First-principles data

formula	symmetry	method	remark	result	experiment
A-site-ordered perovskite calcium copper titanate	-	r2SCAN	-	highest magnetic moment on any atom 0.64 Bohr magnetons; Js 0.00 T; energy of the lowest non-ferromagnetic order relative to the ferromagnetic state -6 meV per magnetic atom	ordered moment 0.796 μB (for Cu, at 2 K, by neutron diffraction, on a single crystal)
Ni₂Pd₃	C2/c	r2SCAN	-	highest magnetic moment on any atom 1.07 Bohr magnetons; Js 0.47 T; absolute spin polarisation at the Fermi level 74 %; energy of the lowest non-ferromagnetic order relative to the ferromagnetic state 34 meV per magnetic atom	-
Bi₆ZrO₁₂	R3̄	HSE06	-	highest magnetic moment on any atom 0.17 Bohr magnetons; Js 0.08 T	-
CaMnGe	P4/nmm	r2SCAN	-	highest magnetic moment on any atom 3.91 Bohr magnetons; Js 0.00 T; energy of the lowest non-ferromagnetic order relative to the ferromagnetic state -322 meV per magnetic atom	ordered moment 3.34 μB (for Mn, by neutron diffraction, where another study found 3.8 μB)
CuMnGaS₃	Cm	r2SCAN	-	highest magnetic moment on any atom 4.11 Bohr magnetons; Js 0.00 T; energy of the lowest non-ferromagnetic order relative to the ferromagnetic state -65 meV per magnetic atom	-
CaNb₃O₆	Immm	r2SCAN	-	highest magnetic moment on any atom 0.18 Bohr magnetons; Js 0.00 T; energy of the lowest non-ferromagnetic order relative to the ferromagnetic state -9 meV per magnetic atom	-
Gd₃Y₁₃O₂₄	P1	r2SCAN	the magnetic order is undecided	highest magnetic moment on any atom 6.85 Bohr magnetons; Js 0.14 T; energy of the lowest non-ferromagnetic order relative to the ferromagnetic state -2 meV per magnetic atom	-
RuO2	P42/mnm	r2SCAN	-	highest magnetic moment on any atom 0.75 Bohr magnetons; Js 0.00 T; absolute spin polarisation at the Fermi level 0.00 %; energy of the lowest non-ferromagnetic order relative to the ferromagnetic state -30 meV per magnetic atom	-